Calculated properties

C1 N4 Nb5 [R-3m, no. 166] was studied in PBEsol, where its E_form equals -1.27 eV atom⁻¹.
Within HSE06@PBE, ordered Na₀.₅Li₀.₅AsF₆ [R-3m, no. 166] is found to have a computed electronic band gap of 7.26 eV.
Within PET-OMat-S (machine-learned potential), Pb6S5Se [P-3m1] is found to have a lowest optical-branch frequency at the BZ center (negative for an imaginary mode) of 24.19 cm⁻¹.
Within PBEsol, Ag1 Cl3 Li2 [Immm, no. 71] (+1.6% equibiaxial strain in (100)) is found to have an electron effective mass m* of 0.42 m₀.
ordered Sn₀.₅Si₀.₅O₂ [Pc, no. 7] (uniaxially strained by +2% along [010]) was studied in HSE06@PBE, where its computed direct band gap equals 5.159 eV.
Pb2Ni2Te5 [P-3m1] was studied in rVV10, where its E_form equals -0.15 eV atom⁻¹.
In4AlAs5 [Cm] (+3% uniaxial strain along [010]) was studied in r2SCANh, where its computed electronic band gap equals 0.86 eV.
In the lab, Ru (P63/mmc) shows a transverse speed of sound of 3.93 km/s (single crystal, 295 K). In the lab, Ru (hcp, P63/mmc) shows a longitudinal speed of sound of 6534 m/s. In the lab, Ru (hexagonal, P63/mmc) shows a Debye temperature of 600 K. face-centered cubic ruthenium was studied in CHGNet 0.3.0 (machine-learned potential), where its longitudinal sound speed in the polycrystalline material equals 5.338 km/s, its isotropic aggregate VS equals 1.910 km/s and its Debye temperature from elastic constants equals 268.3 K.
Within r²SCAN, Ti₂GaC MAX phase is found to have an E_form of -0.88 eV atom⁻¹.
Within EAM (force field), Ag1 Co1 [R-3m, no. 166] is found to have a cell volume per atom of 14.3 Å³/atom.
When Ga2PAs (alloy, F-43m) is measured, the band gap is 2.0 eV (300 K). CuPt-ordered Ga2PAs [R3m] was studied in MS2, where its computed electronic band gap equals 1.50 eV.
Within r²SCAN, Cr1 P1 Ti1 [P-62m, no. 189] is found to have a density of electronic states g(E) within roughly 0.2 eV on either side of the Fermi level of 0.499 states/eV per atom.
Within PET-OMat-S (machine-learned potential), Co2 Mn2 N1 [P4/mmm, no. 123] (-2% equibiaxial strain in (110)) is found to have a cell volume per atom of 10.4 Å³/atom.
Measurements on unstrained GeO2 (P42/mnm) find a static permittivity of 14.5 (single crystal, in the basal plane, infrared reflectance). rutile germanium dioxide [P4₂/mnm, no. 136] (uniaxially strained by -2% along [100]) was studied in PBEsol, where its static k value equals 13.7.
Within PBEsol, MoPt [P-6m2] (-3% biaxial strain in the (0001) plane) is found to have a density of electronic states g(E) within roughly 0.2 eV on either side of the Fermi level of 0.767 states/eV per atom, a mean Fermi velocity ⟨vF⟩ of 5.859 10⁵ m/s, an elastic strain energy of 50.85 meV per atom and an average in-plane stress (tensile positive) of -18.73 GPa.
As measured, unstrained CuBr (zincblende, F-43m) has a static permittivity of 8 (at 3 MHz). Within PBE+D3(BJ), CuBr-IV [P4/nmm] (+1.5% biaxial strain in the (001) plane) (remark: doubtful: the cell may not be fully relaxed) is found to have a static k value of 11.2.
Ga3AlP2Sb2 [Amm2] was studied in MACE-MPA-0 (machine-learned potential), where its E_form equals -0.27 eV atom⁻¹.
Ag2 F4 Mn1 [I4/mmm, no. 139] (at the lattice parameters of K₂MnF₄) was studied in PBEsol, where its highest spin magnetic moment among all atomic sites equals 4.341 μ_B.
Within vdW-DF, Cu₂V₂O₇ (copper pyrovanadate) [C2/m, no. 12] (remark: doubtful: it relaxed to a cell whose proportions differ from the given one's by over 8%) is found to have an E_form of -1.94 eV atom⁻¹.
Hf1 O8 Ti2 V1 [P2, no. 3] ((010) in-plane biaxial strain of +1.6%, no out-of-plane cell relaxation) was studied in PBEsol, where its magnetization M equals 0.08 μB per atom.
Within PBE, Hf2 O6 Zr1 [P-3m1, no. 164] is found to have a harmonic average of the effective mass of holes over crystal directions of 0.720 m₀.
Within PBEsol, a sheet of Ga2Te3 is found to have an E_form of -0.14 eV atom⁻¹.
Within PET-MAD-S 1.6 (machine-learned potential), ordered MgS₀.₅Se₀.₅ [Pmn2₁, no. 31] is found to have a lowest optical-branch frequency at the BZ center (negative for an imaginary mode) of 69.04 cm⁻¹.
Bi1 Nb1 O6 Rb2 [Fm-3m, no. 225] was studied in PET-OMAD-S (machine-learned potential) (remark: without LO-TO splitting), where its highest phonon wavenumber at q = 0 (without LO–TO splitting) equals 767 cm⁻¹.
In the lab, MnS (α, Fm-3m) shows an ordered moment of 5 μB (for Mn, 4.2 K). Within vdW-DF-cx, MnS (manganese sulfide) [R-3m, no. 166] is found to have a highest spin magnetic moment among all atomic sites of 4.076 μ_B.
Within PBE, As1 Cd1 Pd5 [P4/mmm, no. 123] (uniaxially strained by -1.5% along [001]) is found to have a cell volume per atom of 16.5 Å³/atom.
Within GLLB-SC, ordered In₀.₅Al₀.₅Se₀.₅Te₀.₅ [P3m1, no. 156] (+1.6% equibiaxial strain in (0001)) is found to have a harmonic average of the effective mass of holes over crystal directions of 0.360 m₀.
Within r²SCAN, alpha-GeTe [R3m] is found to have a lowest optical-branch frequency at the BZ center (negative for an imaginary mode) of 106.0 cm⁻¹.
Li4Cl3Br [Cmmm] (-1% uniaxial strain along [100]) was studied in vdW-DF2, where its elastic strain energy equals 0.306 meV per atom and its tension-positive uniaxial stress equals -0.534 GPa.
C1 Ge1 Si2 [P3m1, no. 156] (-2% equibiaxial strain in (10-10)) was studied in GFN1-xTB (tight binding), where its density of electronic states g(E) within roughly 0.2 eV on either side of the Fermi level equals 0.049 states/eV per atom, its elastic strain energy equals 10.42 meV per atom and its average in-plane stress (tensile positive) equals -5.170 GPa.
Within PET-MAD-S 1.6 (machine-learned potential), Au1 In1 Sb2 [R3m, no. 160] is found to have a cell volume per atom of 31.8 Å³/atom.
Within LDA, C3 Si1 Sn4 [Pmm2, no. 25] (at 1.5 GPa) is found to have a density of electronic states g(E) within roughly 0.2 eV on either side of the Fermi level of 0.351 states/eV per atom.